Simulation summary

When MgCrIn4Se8 (space group R3m) is calculated with SCAN+rVV10, the N(E) within ~0.4 eV of E_F is 0.177 states/eV per atom, the spin polarization P close to the Fermi level is 30.78 % and the max. atomic spin moment m_s is 3.421 μB.

When PtPd2Ga (space group #69) is calculated with PBEsol, the N(E) within ~0.4 eV of E_F is 0.603 states/eV per atom.

When a nanosheet of TiSn3Se8 (uniaxial strain ε_yy = -0.75%, y in-plane and ⊥ shortest lattice vector) is calculated with MS0, the calculated electronic band gap is 0.30 eV.

We ran HSE06 on Au5Pt (space group #189) and found that its calculated electronic band gap is 0.00 eV.

We ran PET-MAD-S 1.6 (machine-learned potential) on P3Te2S2 (space group #12) (remark: without LO-TO splitting) and found that its highest phonon wavenumber at q = 0 (without LO–TO splitting) is 452 cm^-1.

When SnGe2Si3N8 (space group #9) is calculated with PBEsol, the electron effective mass m* is 0.35 m₀.

When ZrCo5 (space group #191) is calculated with LDA (VWN), the net spin moment is 0.89 Bohr magnetons per atom.

When Mn3Ge (space group #194) (pressurized to 4 GPa) is calculated with SOGGA, the average volume per atom is 11.2 A^3/atom.

When MoRu3 (space group Pmm2) (+2% uniaxial strain along [010], other dimensions held) is calculated with PBEsol, the N(E) within ~0.2 eV of E_F is 0.930 states/eV per atom, the mean Fermi speed is 4.546 10⁵ m/s, the strain-induced change in total energy is 10.33 meV/atom and the uniaxial stress (tension positive) is 11.77 GPa.

When Sr2CoIn2O6 (space group #12) is calculated with r²SCAN, the average volume per atom is 15.3 A^3/atom.

We ran G0W0+BSE on NaLiGeTeO6 (space group #146) (biaxial ε_∥ = +2%, (0001) plane) and found that its exciton binding energy (lowest direct state) is 1.170 eV, its E_opt (first bright exciton) is 5.251 eV and its real part of the complex refractive index at 589 nm with excitonic effects is 1.822.

When Cu2InGaTe4 (space group Amm2) is calculated with optB88-vdW+U (remark: doubtful: it includes the strain energy of another functional's geometry), the total energy with respect to the I-42m-ordered phase is 7.677 meV/atom.

When TiRuCoAl (space group #47) is calculated with PBEsol, the compression modulus is 215 GPa.

We ran PET-OMat-S (machine-learned potential) on Co3Ni7 (space group #38) and found that its E_f is 0.00 eV per atom.

When Ge2Bi2Te5 (space group #1) (ordered P1 structure with 61% unlike-atom pairs) is calculated with PET-OMat-S (machine-learned potential), the compression modulus is 20 GPa.

When In2GeS (space group #43) is calculated with PET-OMat-S (machine-learned potential), the average volume per atom is 29.1 A^3/atom.

Measurements on HfNi2 (Fd-3m) find a volume of 13.72 Å³/atom (diffraction). We ran SevenNet-l3i5 (machine-learned potential) on C15 HfNi2 and found that its average volume per atom is 13.8 A^3/atom.

We ran LDA on TiPd6Bi (space group #123) (remark: doubtful: it includes the strain energy of another functional's geometry) and found that its E_f is -0.44 eV per atom.

When Au6Zn (space group R-3) (at 5 GPa) is calculated with PET-MAD-S 1.6 (machine-learned potential), the average volume per atom is 16.6 A^3/atom.

We ran r²SCAN on ordered Sn1.25Si0.75Pb (space group #156) (biaxial ε_∥ = +3%, (11-20) plane) and found that its cell length a is 4.591 angstrom, its c lattice constant is 23.22 angstrom, its mass per unit volume is 6.051 g/cm3, its average nearest-neighbour interatomic distance is 2.751 angstrom, its shortest bond length from Pb to its first coordination sphere is 2.754 angstrom and its d_max from Pb to its first coordination shell is 3.104 angstrom.

We ran PBEsol on Mg2Cd3S4Se (space group #44) (keeping the Mg2Zn3S4Se lattice) and found that its electron effective mass m* is 0.19 m₀.

When NaSc2SbO6 (space group #146) is calculated with SevenNet-0 (machine-learned potential), the lowest zone-center optical phonon frequency (negative if imaginary) is 137.6 cm^-1.

When PdAuAg2Sn6 (space group #3) (-1.6% [100] uniaxial strain) is calculated with r²SCAN, the calculated electronic band gap is 0.00 eV.

When COS (space group #160) is calculated with rev-vdW-DF2, the electron effective mass m* is 1.55 m₀.